First-principles data

When the neutral point defect Se_Sb in a sheet of In1 Sb1 Se3 (20-atom simulation cell) is calculated with r2SCAN (remark: doubtful), the electronic DOS in a window of about ±0.4 eV centered on the Fermi energy is 0.164 states/eV per atom. When rock salt YS (Fm-3m) is calculated with PBE, the electronic DOS in a window of about ±0.4 eV centered on the Fermi energy is 0.438 states/eV per atom, the Voigt–Reuss–Hill shear modulus is 42.99 GPa, the Young's modulus E in the Hill approximation is 112.0 GPa, the C11 is 234.5 GPa, the C12 is 24.69 GPa and the C44 is 21.29 GPa. In the lab, it shows a shear modulus of 48.9 GPa (from the elastic constants, on a single crystal), a Young's modulus of 125.5 GPa (single crystal, isotropic average of ultrasonic single-crystal elastic constants), a C11 of 250 GPa, a C12 of 20 GPa and a C44 of 30 GPa.